- SbAl3N4 (space group P-43m): DFT-LDA theoretical band gap 0.0 eV
- wurtzite LiF (space group P63mc), -2% biaxial strain in the (11-20) plane: WC theoretical band gap 7.4 eV [experimental value: unstrained LiF (Fm-3m): band gap = 14.2 eV (single crystal, direct)]
- Al2NCl (space group P3m1), on the lattice of Ga2NCl: hybrid DFT (HSE06) theoretical band gap 0.0 eV
- WMoO6 (space group Pmm2): hybrid DFT (HSE06) theoretical band gap 1.2 eV
- Bi2TaSbO8 (space group Cmmm): DFT (r2SCAN) theoretical band gap 0.8 eV
- YGa3Al2N6 (space group P3m1): DFT (PBEsol) theoretical band gap 2.1 eV
- NbW2ReSe8 (space group Pmm2): HSEsol theoretical band gap 1.2 eV
- wurtzite AlSb: DFT (PBE) theoretical band gap 0.9 eV [experimental value: AlSb (F-43m): band gap = 1.6 eV]
- Ba2TaSnO6 (space group P4/mmm), at the lattice parameters of Pb2TaSnO6: DFT (PBE) theoretical band gap 0.0 eV
- InGaAlP3 (space group P3m1), (0001) in-plane biaxial strain of +2%: DFT (r2SCAN) theoretical band gap 1.4 eV
- In4AsP3 (space group P1), Cm chemical order, 42% hetero-pairs: mBJ theoretical band gap 1.1 eV
- paraelectric LiNbO3 (space group R-3c), +1% biaxial strain in the (11-20) plane: PBE0@PBE theoretical band gap 5.1 eV [experimental value: unstrained LiNbO3 (R3c): optical gap = 3.7 eV (298 K)]
- rutile NiF2 (space group P42/mnm): mBJ theoretical band gap 6.3 eV [experimental value: band gap = 9.0 eV]
- CuPt-ordered Ga2PAs (space group R3m), +1% biaxial strain in the (0001) plane: GW (G0W0@PBE) theoretical band gap 1.7 eV [experimental value: unstrained Ga2PAs (alloy, F-43m): band gap = 2.0 eV (300 K)]
- W2Se3Te (space group P3m1), +1% biaxial (0001) strain at constant perpendicular cell length: DFT (r2SCAN) theoretical band gap 0.8 eV
- Cd2SeTe (space group P3m1): PBE+D3+SOC (remark: doubtful: the gap is so narrow that the bands may be crossed or inverted) theoretical band gap 0.0 eV
- TiNiSi2 (space group P4/mmm), +2.4% [001] uniaxial strain, lateral dimensions fixed: DFT-LDA theoretical band gap 0.0 eV
- BaSiN2 (space group P3m1), at the lattice parameters of PbSiN2: WC theoretical band gap 0.0 eV [experimental value: unstrained BaSiN2 (Cmce): optical gap = 4.1 eV (roughly, at an unstated temperature)]
- Mg3CdZn4Te8 (space group Pm): HSE06@PBE theoretical band gap 2.0 eV
- SnSi5C6 (space group Cm), -2.4% biaxial strain in the (001) plane: hybrid DFT (HSE06) theoretical band gap 2.7 eV
- Ba2TiSnO6 (space group P4/mmm), (001) in-plane biaxial strain of +1%: DFT (PBE) theoretical band gap 1.9 eV
- Li2TaNbO6 (space group R3): PW91 theoretical band gap 3.5 eV
- WMo3O8 (space group P-6m2): HSE06@PBE theoretical band gap 1.3 eV
- Sn4GeSeTe4 (space group R3m): DFT (r2SCAN) theoretical band gap 0.4 eV